Compound, Symmetry, Theory, Average volume per atom [A^3/atom], measured
YB₂C, P4₂/mbc, r2SCAN+rVV10, 11, -
Zr₆OsBi₂, I4/mmm, DFT-r2SCAN, 24, -
Ba(OH)Cl, P6₃mc, DFT-r2SCAN, 22, -
RaBaN₂H₂, I4₁md, DFT-r2SCAN, 18, -
Ca₂SnCl₆, P3̄1m, r2SCAN+rVV10, 28, -
CsAgICl, Cmc2₁, DFT-r2SCAN, 36, -
KNa₂As, Fm3̄m, DFT-r2SCAN, 25, -
TcIr₃PtBe₃, Amm2, DFT-r2SCAN, 12, -
Ba₂Mn₂SbAsF₂, P4mm, DFT-r2SCAN, 23, -
Na₃BaSrN, P2₁/m, DFT-r2SCAN, 36, -
NaAg₂As₂, I4/mmm, DFT-r2SCAN, 21, -
Hg₂GeS₄, I4̄2m, DFT-r2SCAN, 25, -
hemimorphite (Zn₄Si₂O₇(OH)₂·H₂O), -, r2SCAN+rVV10, 11, volume 11.53 Å³/atom (diffraction)
La4Ac, R-3m, r2SCAN+rVV10, 38, -
MoO₃, R3̄c, DFT-r2SCAN, 13, MoO3 (Pnma): volume 12.68 Å³/atom (diffraction)
K2AgInP2, Ibam, r2SCAN+rVV10, 27, -
CsScO2, P63/mmc, DFT-HSE06, 16, -
Na₂BaH₃Cl, I4mm, rev-vdW-DF2, 20, -
Sc₂WO₆, Pbcn, DFT-r2SCAN, 12, -
IrSnAs, Pmn21, DFT (LDA), 19, -
CdHSI, Pmn2₁, rev-vdW-DF2, 24, -
BiBr3, Cmcm, r2SCAN+D4, 30, BiBr3 (C2/m): volume 36.37 Å³/atom (diffraction)
Hf₄H₃, R3̄m, DFT-r2SCAN, 14, -
LiBeN, P4/nmm, r2SCAN+rVV10, 7, LiBeN (P21/c): volume 8.58 Å³/atom (diffraction)